Simulation summary

Calculations on LiSbOSe (R3m) with vdW-DF-C09 yield a lowest q = 0 optical phonon frequency ν$_{opt}$ (minus sign if imaginary) of -88.76 1/cm.
With vdW-DF-C09, we obtain for tin dibromide (Pnma) (-1.2% biaxial strain in the (001) plane) an atomic volume of 29 A^3/atom.
With DFT (PBEsol), we obtain for cobalt monoaluminide (Cm) (+2% biaxial strain in the (010) plane) a net magnetization of 0.2 μ_B/atom.
Calculations on beta-beryllium monoxide (+1% biaxial strain in the (001) plane) with PET-OMat-S (machine-learned potential) yield an atomic volume of 7 A^3/atom. Experiment gives unstrained BeO (P42/mnm) a volume of 6.97 Å³/atom (diffraction).
With CHGNet 0.3.0 (machine-learned potential), we obtain for TeMoO$_6$ (P4/mbm) (remark: without LO-TO splitting) a highest Γ-point phonon frequency of 1099 1/cm.
Calculations on Pb$_3$ZrTi$_2$O$_9$ (Pmm2) with DFT (PBEsol) yield a ΔH$_f$ of -2.5 eV atom⁻¹.
Calculations on Al$_3$AsSb$_2$ (P3m1) (-1.5% biaxial strain in the (11-20) plane) with LDA (VWN) (remark: doubtful: it includes the strain energy of another functional's geometry) yield a ΔE vs. the undeformed cell of -7.182 meV atom⁻¹.
Calculations on CoNiSi2Sb2 (R3m) with DFT (PBE) yield an atomic volume of 17 A^3/atom.
Calculations on titanium disulphide (P$\bar{3}$m1) (+1.5% biaxial strain in the (0001) plane) with PW91 yield a ⟨v$_F$⟩ of 2.994 10⁵ m/s.
Calculations on Hg8S5Se3 (P3m1) (+1.6% uniaxial strain along [0001], other dimensions held) with Stillinger-Weber (force field) yield a ΔE vs. the undeformed cell of 1.974 meV atom⁻¹ and a uniaxial stress σ (positive in tension) of 1.509 GPa.
Calculations on HfZrNbN$_3$ (Imm2) (+0.75% biaxial strain in the (100) plane) with DFT-LDA yield an electronic density of states near the Fermi level (within about 0.2 eV) of 0.341 states/eV per atom.
With r2SCAN meta-GGA, we obtain for CdSnSi2O6 (C2/c) (-1.2% biaxial strain in the (001) plane) a cell length a of 10.53 Å, a b lattice parameter of 9.078 Å, a c of 5.467 Å, a D$_{calc}$ of 5.034 g/cc, a mean NN distance of 1.743 Å and a min. Cd–1NN distance of 2.239 Å.
Calculations on double perovskite Cs$_2$AgInF$_6$ (Fm$\bar{3}$m) with DFT (PBEsol) yield a D$_{calc}$ of 5.465 g/cc, a mean NN distance of 2.345 Å, a cell length a of 9.013 Å and a mean bond length between the F site and its 2 nearest neighbours of 2.253 Å.
With DFT (PBEsol), we obtain for hafnium(IV) oxide (C2/m) a ΔH$_f$ of -3.6 eV atom⁻¹. As measured, HfO2 (phase not stated) has a formation enthalpy of -1114 kJ/mol (298 K).
With DFT (PBE), we obtain for ScFeO$_3$ (R$\bar{3}$) a highest spin moment of any atom of 3.691 Bohr magnetons. Measurements on ScFeO3 (R3c) find an ordered moment of 3.71 μB (for Fe, 5 K, neutron powder diffraction).
With r2SCAN meta-GGA, we obtain for MnP-type nickel monosilicide (-1.5% biaxial strain in the (001) plane, other dimensions held) a mean NN distance of 2.247 Å, a min. Ni–1NN distance of 2.247 Å and a longest Ni–neighbour distance in the first coordination sphere of 2.665 Å.
Calculations on Pb$_4$SnS$_3$Te$_2$ (I4mm) (+1% uniaxial strain along [110]) with DFT-LDA (remark: doubtful: the gap is so narrow that the bands may be crossed or inverted) yield a theoretical minimum direct energy gap of 0.122 eV.
Calculations on Zn$_5$HgS$_6$ (P3m1) with DFT (PBEsol) yield an electron band mass of 0.15 m_e.
Calculations on ordered Hf$_{0.25}$Zr$_{0.75}$Si (Pm) (+1.2% shear strain between [100] and [010]) with MS2 yield an electronic density of states near the Fermi level (within about 0.2 eV) of 0.239 states/eV per atom.
With DFT (PBE), we obtain for In$_2$GaAs$_2$Sb (P$\bar{3}$m1) (-2.4% biaxial strain in the (0001) plane) a mean in-plane stress (negative in compression) of -1.669 GPa.
Calculations on In2AlSb3 (P3m1) (-1% uniaxial strain along [11-20]) with LAK yield an atomic volume of 35 A^3/atom.
With DFT (PBEsol), we obtain for Ru$_2$Ni (P4/nmm) a ΔH$_f$ of 0.1 eV atom⁻¹.
With DFT (PBEsol), we obtain for PbSiC2 (P-4m2) an electron band mass of 0.33 m_e.
Calculations on Ti$_5$HfCN$_5$ (P3m1) with DFT (PBEsol) yield an atomic volume of 10 A^3/atom.